Crystal	Symmetry	System	Method	Remark	Result	experimental value
hexagonal niobium tungsten sulfide (NbWS4)	P-6m2, no. 187	neutral interstitial W, supercell size: 24 atoms, reference: pure elements	DFT-PBE	doubtful: it includes the strain energy of another functional's geometry	E_form 0.53 eV	-
cubic hafnium cobalt iridium antimonide (Hf4CoIr3Sb4)	P-43m, no. 215	substitutional Sn impurity at the Sb site, 1 out of 8	DFT-PBEsol	-	ΔE_sub 0.67 eV	-
triclinic chromium titanium zirconium nitride (CrTi2ZrN4)	P1, no. 1	substitutional Ru impurity at the Ti site (site 2 of 2), 1 out of 8	PET-OMat-S (machine-learned potential)	-	ΔE_sub 4.38 eV	-
tetragonal barium iridium oxide (Ba2IrO4)	I4/mmm, no. 139	(0 0 1) face, slab thickness = 6.5 Å	DFT (LDA)	-	nearest-neighbor distance averaged over all atoms 2.214 Å; vertical distance between the film's topmost and bottommost nuclei 4.064 Å; minimum distance between any two atoms 1.981 Å	-
(0 0 1) orthorhombic Ta2HfGe2Si4 surface	C222, no. 21	slab thickness = 13.4 Å	DFT-PBEsol	-	nearest-neighbor distance averaged over all atoms 2.610 Å; vertical distance between the film's topmost and bottommost nuclei 11.42 Å; minimum distance between any two atoms 2.570 Å	-
tetragonal hafnium nickel silicide (HfNi2Si2)	I4/mmm, no. 139	substitutional Ti impurity at the Hf site, 1 out of 5	DFT-PBEsol	-	length of lattice vector a 3.687 Å; c-axis lattice parameter 9.650 Å; average bond length at the dopant site (16 nearest neighbors) 2.937 Å; lattice volume change on a per-atom basis -0.748 %	-
monoclinic indium gallium arsenide (In2Ga3As5)	C2, no. 5	-	DFT-PBEsol	-	formation energy per atom -0.26 eV per atom	-
2H-tungsten(IV) selenide	-	substitutional As impurity at the Se site, +4.5% (0001) epitaxial strain, dopant fraction 1/16	DFT-PBE	doubtful	total magnetic moment per cell 0.000 μB; largest on-site spin moment 0.000 μB	-
(0 0 1) monoclinic zirconium titanate surface	P21, no. 4	slab thickness = 10.3 Å	DFT-PBE	-	calculated minimum direct band gap 2.660 eV	bulk ZrTiO4 (alloy, Pbcn): band gap 3.65 eV (diffuse reflectance at room temperature)
Ti4Co7Ge6	Im-3m	Fe substituting for Co (6-fold site), 1 in 14	DFT (LDA)	-	electronic density of states near the Fermi level (within about 0.4 eV) 0.611 states/eV per atom	-
rhombohedral Cu5Zn2 intermetallic	R-3m, no. 166	(11-20) face, slab thickness = 3.9 Å	DFT-PBE	-	WF 4.11 eV	-
rhombohedral magnesium zinc tin oxide (MgZnSn2O6)	R3, no. 146	neutral O vacancy (site 1 of 2), calculated in a cell of 40 atoms	DFT-PBEsol	-	mean radial shift ⟨Δr⟩ of the defect's first neighbours (negative if inward) 0.028 Å; largest atomic shift in the host crystal 0.255 Å	-
ZnS	Cm	neutral S vacancy (site 5 of 5), 30-atom cell	HSE06@PBE	-	calculated maximum gap around the Fermi energy 2.927 eV; calculated energy gap between occupied and unoccupied states 2.927 eV	undoped ZnS (phase not stated): band gap 3.68 eV (300 K, direct)
orthorhombic Ni2GeSi	Pmc21, no. 26	-	PET-OMat-S (machine-learned potential)	without LO-TO splitting	highest phonon wavenumber at q = 0 (without LO–TO splitting) 363 cm^-1	-
tetragonal bismuth(III) oxyiodide	P4/nmm, no. 129	2D form, 2 ML	PBE+D3(BJ)	-	EA 4.68 eV	-
trigonal NbMoAl10 intermetallic	P312, no. 149	neutral Nb-on-Al antisite defect (site 1 of 5), supercell size: 36 atoms, reference: pure elements	DFT (r2SCAN)	-	E_form 0.21 eV	-
tetragonal potassium magnesium phosphide (KMgP)	P4/nmm, no. 129	neutral interstitial P, calculated in a cell of 24 atoms	DFT (LDA)	doubtful	total magnetic moment per cell 0.100 μB; largest on-site spin moment 0.013 μB	-
tetragonal GaAlB2P4	P-42m, no. 111	-	PET-OMAD-S+D3(BJ) (machine-learned potential)	-	isotropic shear modulus μ (Hill approximation) 65.83 GPa; Hill-averaged Young's modulus 166.5 GPa; highest Γ-point phonon frequency of the simulation cell 673.1 cm^-1	-
orthorhombic molybdenum rhenium sulfide (MoReS4)	Pmma, no. 51	-	optB88-vdW	-	electronic density of states near the Fermi level (within about 0.4 eV) 0.452 states/eV per atom	-
monoclinic gallium aluminum tin oxide (Ga2Al2SnO8)	C2/m, no. 12	neutral Al vacancy, calculated in a cell of 39 atoms	DFT (r2SCAN)	-	mean radial shift ⟨Δr⟩ of the defect's first neighbours (negative if inward) 0.150 Å; largest atomic shift in the host crystal 0.281 Å	-
Al4AsP3	Pm	-	GFN1-xTB (tight binding)	-	polycrystalline P-wave velocity 5.526 km s⁻¹; v_t (polycrystal) 3.101 km s⁻¹; Debye temperature (elastic) 362.2 K	-
normal spinel dimagnesium titanate	Fd-3m, no. 227	substitutional Cl impurity at the O site, Cl doping level: 12.5%	DFT-PBE	-	total magnetic moment per cell 1 μB; largest on-site spin moment 0.396 μB	-
tetragonal lanthanum nickel tin silicide (LaNi2SnSi)	I4mm, no. 107	(1 0 0) face, slab thickness = 6.4 Å	DFT-PBEsol	-	WF 3.42 eV	-
monoclinic GeSi2N4	P21/m, no. 11	substitutional Sb impurity at the Si site (site 1 of 2), Sb doping level: 12.5%	DFT-PBEsol	-	calculated maximum gap around the Fermi energy 1.808 eV; calculated energy gap between occupied and unoccupied states 0.000 eV	-
(1 0 0) tetragonal diiron arsenide surface	-	slab thickness = 3.7 Å	DFT-PBE	-	electronic density of states near the Fermi level (within about 0.2 eV) 0.770 states/eV per atom; near-E_F spin polarization -27.07 %; largest on-site spin moment 2.377 μB	-
(0 0 1) γ-tin difluoride surface	P41212, no. 92	slab thickness = 8.2 Å	DFT-PBEsol	-	calculated minimum direct band gap 4.220 eV	-
A15 Nb3Ge	Pm-3n	-	DFT-PBEsol	doubtful	electronic density of states near the Fermi level (within about 0.4 eV) 1.036 states/eV per atom	-
trigonal potassium platinum carbide (K2PtC2)	P-3m1, no. 164	-	DFT (r2SCAN)	-	length of lattice vector a 5.121 Å; c-axis lattice parameter 5.216 Å	a = 5.094, c = 5.227 Å (4 K, neutron powder diffraction)
monoclinic In2PAs	Cm, no. 8	-	PET-OMAD-S (machine-learned potential)	-	formation energy per atom -0.19 eV per atom	-
hexagonal manganese niobium carbide (MnNbC2)	P63/mmc, no. 194	(10-10) face, slab thickness = 4.9 Å	DFT (r2SCAN)	doubtful	electronic density of states near the Fermi level (within about 0.2 eV) 0.590 states/eV per atom	-
Ta6SnPb	Pm-3	-	DFT-PBE	doubtful: the average over energy may be far from the value at the Fermi level itself, and can even change the other way	electronic density of states near the Fermi level (within about 0.4 eV) 0.893 states/eV per atom	-
ThB6	Pm-3m	(311) surface, 3.7 Å film	DFT (r2SCAN)	-	WF 3.90 eV	ThB6 (Pm-3m): work function 2.92 eV (thermionic emission)